r²SCAN+D3(BJ)-ATM run on MgCdZn4O6 (Pm), neutral O vacancy (site 6 of 6), 24-atom cell, from the pure elements finished: formation energy E_f = 3.49 eV
r2SCAN run on orthorhombic Ta-Ru-Co-Ni compound Ta2RuCo2Ni3 (Amm2, orthorhombic) finished: N(E) within ~0.4 eV of E_F = 0.434 states/eV per atom, spin polarisation in the vicinity of the Fermi level = -54.43 %, arithmetic mean of the Voigt and Reuss shear moduli = 122.5 GPa, VRH-averaged elastic modulus E = 314.3 GPa, largest atomic spin magnetic moment = 1.234 Bohr magnetons, enthalpy of mixing ΔH_mix from the Cmmm end members Ta2RuCo5 and Ta2RuNi5 = -28.26 meV atom⁻¹
SevenNet-l3i5 (machine-learned potential) run on trigonal W4STe7 (P3m1, trigonal), arsenic substituting for tellurium (As_Te) (site 1 of 7), 1 out of 28 (remark: doubtful: it includes the strain energy of another functional's geometry) finished: substitutional energy = 0.05 eV
r2SCAN run on monoclinic SrY2F8 (strontium yttrium fluoride) (C2/m, monoclinic) finished: hole effective mass (harmonic mean over directions) = 3.993 m_e, optical transition energy (median) = 13.11 eV
r²SCAN+SOC run on orthorhombic SnGe5 (tin germanide) (C2221, orthorhombic) finished: N(E) within ~0.4 eV of E_F = 0.032 states/eV per atom
PBEsol run on tetragonal Fe-Co-Ni compound Fe7Co5Ni2 (P4/mmm, tetragonal), platinum substituting for iron (Pt_Fe) (site 4 of 4), 14.3% Pt doping finished: N(E) within ~0.4 eV of E_F = 0.904 states/eV per atom, spin polarisation in the vicinity of the Fermi level = -58.76 %, net spin magnetic moment per cell = 26.8 Bohr magnetons, largest atomic spin magnetic moment = 2.795 Bohr magnetons
r²SCAN+D3(BJ) run on monoclinic TaTe2 (C2/m, monoclinic) finished: unit cell dimension a = 14.81 Å, b lattice parameter = 3.660 Å, lattice constant c = 9.453 Å, lattice parameter β (conventional cell) = 111.3 deg; vs measured: a = 14.76, b = 3.63, c = 9.32 Å (X-ray diffraction at room temperature, on the paper's own axes)
PBEsol run on cubic Na2PdH6 (sodium palladium hydride) (Fm-3m, cubic) finished: ΔE_f = -0.24 eV/atom
r²SCAN+rVV10 run on rhombohedral CaTlSCl (R3m, rhombohedral) finished: m_e* = 1.12 m_e
mBEEF run on trigonal CrMoCN (P-3m1, trigonal), neutral interstitial nitrogen (N_i), supercell of 32 atoms finished: N(E) within ~0.4 eV of E_F = 0.361 states/eV per atom
HSE06 run on monoclinic Y-Rh-Zn compound Y2Rh2Zn (010) surface (C2/c, monoclinic), 10.6-Å-thick slab finished: vacuum work function = 3.25 eV
PET-OMat-S (machine-learned potential) run on tetragonal SrLa4Se5 (strontium lanthanum selenide) (I4/mmm, tetragonal) finished: ΔE_f = -1.99 eV/atom
SCAN run on cubic Mo-Ru compound Mo3Ru (Pm-3n, cubic), neutral molybdenum-on-ruthenium antisite defect (Mo_Ru), ruthenium-rich, 32 atoms/cell (remark: doubtful: it includes the strain energy of another functional's geometry) finished: formation energy E_f = 0.09 eV
PET-OMat-S+D3(BJ) (machine-learned potential) run on monoclinic Cs3Na5Te8 (cesium sodium telluride) (Cm, monoclinic) finished: ΔE_f = -0.71 eV/atom
BEEF-vdW run on orthorhombic CdHg2Zn2Se5 (cadmium mercury zinc selenide) (F222, orthorhombic), arsenic substituting for selenium (As_Se) (next to 2 Hg and 2 Zn), 1 out of 15 (remark: doubtful: it includes the strain energy of another functional's geometry) finished: substitutional energy = 1.53 eV
r2SCAN run on rhombohedral Sr-Mg-Au-Ag compound SrMgAuAg (11-20) surface (R3m, rhombohedral), 11.7-Å-thick slab finished: average nearest-neighbor distance = 2.861 Å, film thickness (nucleus to nucleus) = 9.384 Å, minimum interatomic distance = 2.670 Å
HSE06 run on cubic Pd-Zn-In compound Pd2ZnIn (110) surface (Fm-3m, cubic), 4.4-Å-thick slab finished: vacuum work function = 4.37 eV
r2SCAN run on orthorhombic GdCuO3 (gadolinium copper oxide) (Pnma, orthorhombic), (100) surface plane, 9.4-Å-thick slab finished: computed E_gap = 0.29 eV
PBEsol run on La5Ag3 (P4/mmm), (110) surface, 10.6 Å film finished: vacuum work function = 3.02 eV
r2SCAN run on hexagonal Ag-Sn compound Ag3Sn (0001) surface (P63/mmc, hexagonal), 9.5-Å-thick slab finished: average nearest-neighbor distance = 2.930 Å, film thickness (nucleus to nucleus) = 7.307 Å, minimum interatomic distance = 2.913 Å
PET-OMat-S (machine-learned potential) run on orthorhombic Sc2ZrNiCu2AlGa2 (Amm2, orthorhombic) finished: compression modulus = 105 GPa
mBJ run on ZrSnS4 (P21), V substituting for Zr, 1 in 4 finished: net spin magnetic moment per cell = 1 Bohr magnetons, largest atomic spin magnetic moment = 0.955 Bohr magnetons
PET-OMat-S (machine-learned potential) run on cubic Fe2Rh6B (iron rhodium boride) (Fm-3m, cubic) finished: compression modulus = 245 GPa
TM run on cubic Pd-Ag-Zn compound PdAgZn2 (110) surface (Fm-3m, cubic), 10.8-Å-thick slab finished: N(E) within ~0.2 eV of E_F = 0.349 states/eV per atom
r²SCAN+D3(BJ)-ATM run on hexagonal Ti-In compound Ti4In3 (10-10) surface (P63/m, hexagonal), 13.8-Å-thick slab (remark: doubtful: it includes the strain energy of another functional's geometry) finished: surface formation energy = 2.03 J m-2
r²SCAN+D3(BJ) run on cubic Cs2PoAt6 (111) surface (Fm-3m, cubic), 13.8-Å-thick slab finished: electron affinity (EA) = 4.18 eV
N12-SX run on monoclinic Ba2NiB2O6 (100) surface (C2/m, monoclinic), 12.3-Å-thick slab finished: electron affinity (EA) = 1.10 eV
PBEsol run on A15 Nb3Sn (Pm-3n), Pd substituting for Nb, 1 in 24 finished: N(E) within ~0.4 eV of E_F = 0.969 states/eV per atom
mBEEF run on hexagonal Ca-Mg-Ir compound Ca2Mg3Ir (10-10) surface (P63/mmc, hexagonal), 15.3-Å-thick slab finished: vacuum work function = 3.04 eV
r2SCAN run on trigonal V-Mo compound V2Mo7 (P-3m1, trigonal), neutral interstitial nitrogen (N_i), supercell of 36 atoms finished: N(E) within ~0.4 eV of E_F = 0.549 states/eV per atom
r2SCAN run on tetragonal Ti-Ag-Al compound TiAgAl2 (100) surface (I-4m2, tetragonal), 9.7-Å-thick slab finished: average nearest-neighbor distance = 2.741 Å, film thickness (nucleus to nucleus) = 7.831 Å, minimum interatomic distance = 2.715 Å
HSE06 run on hexagonal MoN (molybdenum nitride) (P63/mmc, hexagonal), rhodium substituting for molybdenum (Rh_Mo) (site 1 of 2), 1 out of 16 finished: substitutional energy = 2.16 eV